CaFeCoSiGe (P4mm) by MACE-MPA-0 (machine-learned potential) -> volume 15.8 Å³ per atom
LT-TiPtGe by r2SCAN -> volume 17.6 Å³ per atom
Li2MgCdSb2 (P-4m2) by r2SCAN -> volume 24.6 Å³ per atom
Pb2Cd6Se4Te3S (Fmm2) by PET-OMat-S (machine-learned potential) -> volume 34.2 Å³ per atom
chalcopyrite AgGaS2, (100) in-plane biaxial strain of -1.6% by PBEsol -> volume 20.7 Å³ per atom [measured: unstrained AgGaS2 (I-42d): volume = 21.30 Å³/atom (diffraction)]
SrRu2Se6 (P-31m) by MACE-MPA-0 (machine-learned potential) -> volume 23.8 Å³ per atom
NaBrF (I4/mmm) by HSE06 -> volume 19.9 Å³ per atom
Ti2Mo8AlNi (P-1), pressurized to 9 GPa by PBEsol -> volume 14.3 Å³ per atom
Ti5Ru3Ga2 (P3m1) by r2SCAN -> volume 15.6 Å³ per atom
TaNbInC (P-3m1) by OFR2 -> volume 15.5 Å³ per atom
C5H8NO3PS (P2_1/c), pressurized to 4.5 GPa by HSE06+D3(BJ) -> volume 8.6 Å³ per atom [measured: C5H8NO3PS (P21/c) at ambient pressure: volume = 10.47 Å³/atom (180 K, diffraction)]
In3GaAl3P7 (R3m), (0001) in-plane biaxial strain of +2% by GFN1-xTB (tight binding) -> volume 24.1 Å³ per atom